Calculated properties

r2SCAN+D3 gives lanthanum copper oxyselenide (#129) a heat of formation of -2.24 eV atom⁻¹.

Measurements on CaMgSiO4 (Pnma) find a shear modulus of 55.2 GPa (monticellite (olivine), single crystal, 298 K, isotropic average). rVV10 predicts that monticellite (CaMgSiO4) (Pnma) has an effective isotropic shear modulus μ of 55.5 GPa, a Young's modulus (isotropic average) of 142 GPa, a ν_iso of 0.276, a C11 of 148 GPa, a C12 of 76.2 GPa and a C13 of 59.5 GPa.

As measured, TiFe (Pm-3m) has a formation enthalpy of -45 kJ/mol (298 K, solution calorimetry in liquid Al). OFR2 predicts that B2 TiFe has a heat of formation of -0.42 eV atom⁻¹.

r2SCAN+rVV10, corrected for spin-orbit coupling predicts that Sr₂SnS₃F₂ (#62) has a heat of formation of -2.47 eV atom⁻¹.

Experiment gives CdIn2S4 (Fd-3m) a smallest direct gap of 2.62 eV (spinel, 300 K, allowed transition, optical). mBJ predicts that spinel cadmium indium sulfide (on the r2SCAN structure) has a calculated minimum direct band gap of 2.65 eV.

PBE+D3 gives galaxite (manganese aluminate) (remark: D3 may have made this false; in its own antiferromagnetic order) a total magnetic moment per atom of 0.00 μB per atom.

CAM-B3LYP predicts that calcite-type vanadium borate (#167) (on the r2SCAN+U structure) has a calculated VBM–CBM gap of 6.47 eV.

r2SCAN0 predicts that K₂FeGe₃Se₈ (#4) has a μ_spin(Fe) of 3.56 μB.

In experiments on MnNb2O6 (Pbcn), a = 14.424, b = 5.761, c = 5.084 Å (diffraction, on the paper's own axes). r2SCAN0 predicts that columbite manganese niobate has a length of lattice vector a of 14.411 angstrom, a cell parameter along the b axis of 5.747 angstrom and a lattice parameter c of 5.052 angstrom.

HSEsol predicts that diiron arsenide (#129) has a total magnetic moment per atom of 1.97 μB per atom.

Measurements on CaTe (Fm-3m) find a bulk modulus of 41.8 GPa (rocksalt). PBEsol, Reuss's bound at 300 K, on the crystal relaxed again in that gives rock-salt calcium telluride (#225) a bulk modulus of 39 GPa.

Experiment gives MnSn2 (I4/mcm) a volume of 20.13 Å³/atom (diffraction). revPBE+D3 gives manganese distannide (#140) an atomic volume of 18.8 Å³/atom.